With DFT (PBEsol), we obtain for HgK2As (space group P6_3/mmc, no. 194) (-1% biaxial strain in the (10-10) plane) a c of 10.41 Å, a D_calc of 4.838 g/cm³, a mean nearest-neighbour distance of 3.206 Å, a shortest K nearest-neighbour distance of 3.441 Å, a distance from K to its farthest first-shell neighbor of 3.490 Å and a relative change in the (10-10) interplanar spacing of 1.428 %.
With DFT (PBEsol), we obtain for Ba2SbNbSe6 (space group P-3m1, no. 164) (remark: doubtful) a c of 6.684 Å.
Calculations on K2Si2O5 (space group I41/a) (-1% biaxial strain in the (110) plane) with DFT (PBEsol) yield a c of 7.613 Å, a D_calc of 2.433 g/cm³, a mean nearest-neighbour distance of 1.823 Å, a shortest K nearest-neighbour distance of 2.566 Å, a distance from K to its farthest first-shell neighbor of 2.599 Å and a relative change in the (110) interplanar spacing of 1.369 %. As measured, unstrained K2Si2O5 (orthorhombic) has a density of 2.46 g/cm³.
With DFT (PBEsol), we obtain for YSi2NbO8 (space group I-4, no. 82) (-0.75% biaxial strain in the (100) plane) a c of 10.52 Å, a D_calc of 5.163 g/cm³, a mean nearest-neighbour distance of 1.738 Å, a shortest Si nearest-neighbour distance of 1.653 Å, a distance from Si to its farthest first-shell neighbor of 1.664 Å and a relative change in the (100) interplanar spacing of 0.625 %.
With DFT-LDA, we obtain for SiCO4 (space group Cmmm, no. 65) (at 20 GPa) (remark: doubtful) a c of 2.462 Å, a mean nearest-neighbour distance of 1.625 Å and a distance from O to its farthest first-shell neighbor of 1.669 Å.
Calculations on α-B (space group R-3m, no. 166) (-1.6% biaxial strain in the (10-10) plane) with DFT (PBEsol) yield a c of 12.30 Å, a D_calc of 2.576 g/cm³, a mean nearest-neighbour distance of 1.705 Å, a shortest B nearest-neighbour distance of 1.644 Å, a distance from B to its farthest first-shell neighbor of 1.993 Å and a relative change in the (10-10) interplanar spacing of 0.532 %. In experiments on unstrained B (alpha-rhombohedral, R-3m), a = 4.909, c = 12.57 Å (single crystal, 90 K, hexagonal setting, single-crystal X-ray diffraction). In experiments on unstrained B (α-rhombohedral, R-3m), the density is 2.46 g/cm³ (293 K).
Calculations on Pd2CoNi (space group P-6m2) with DFT (PBEsol) (remark: doubtful) yield a c of 8.350 Å.
Calculations on Ni2Pt3Co2Ru (space group P4mm, no. 99) with DFT (PBEsol) (remark: doubtful) yield a c of 14.43 Å.